Computed values

Calculations on Cs2O12TeW3 [P63] with r²SCAN yield an enthalpy of formation of -2.2 eV per atom.

Calculations on zircon-type yttrium chromate(V) with BLYP yield a total magnetic moment per atom of 0.2 μB per atom.

Calculations on rock salt strontia with PET-OMat, harmonic, on a structure that the potential relaxed and DFT didn't yield a TO(Γ) frequency of 197 cm^-1. Measurements on it find a zone-centre TO phonon of 227 cm⁻¹.

With r²SCAN+D3, we obtain for B1 cadmium(II) oxide a volume of 13 A^3/atom. When CdO (Fm-3m) is measured, the volume is 12.94 Å³/atom (diffraction).

Calculations on BiGeRbS4 [P21/c] with r²SCAN yield an enthalpy of formation of -0.8 eV per atom.

With GGA-PBEsol, we obtain for KH [Fm-3m] an a of 5.605 angstrom. As measured, KH (Fm-3m) has a = 5.71 Å (powder, 300 K).

With r²SCAN, we obtain for orthorhombic FeLuO3 [Pnma] an enthalpy of formation of -2.8 eV per atom.

Calculations on rock salt yttrium monoantimonide with GGA-PBEsol yield a modulus of elasticity in shear (isotropic) of 37.8 GPa, a tensile modulus (isotropic) of 95.2 GPa, an orientation-averaged Poisson's ratio of 0.259, a single-crystal elastic constant C11 of 164 GPa, a single-crystal elastic constant C12 of 17.0 GPa and a single-crystal elastic constant C13 of 17.0 GPa.